Calculations on tetragonal Zr3S in No. 82 with PET-OMat-S (machine-learned potential) yield an atomic volume of 19 A^3/atom.

Calculations on alpha-quartz SiO2 in P3221 with r2SCAN yield an atomic volume of 13 A^3/atom. In experiments on SiO2 (P3221), the volume is 12.56 Å³/atom (diffraction).

With r2SCAN, we obtain for rhombohedral ScMn3Ni6Cu6 in No. 146 an atomic volume of 12 A^3/atom.

With PBEsol, we obtain for orthorhombic BaCd in No. 51 an atomic volume of 36 A^3/atom.

With MACE-MPA-0 (machine-learned potential), we obtain for cubic NaSr4Ta3O12 in No. 229 an atomic volume of 14 A^3/atom.

Calculations on trigonal HfWSi2C4 in No. 156 with PBEsol yield an atomic volume of 12 A^3/atom.

Calculations on tetragonal B2AsP in No. 115 with r2SCAN yield an atomic volume of 13 A^3/atom.

With SevenNet-0 (machine-learned potential), we obtain for monoclinic NdO2 in No. 12 an atomic volume of 15 A^3/atom.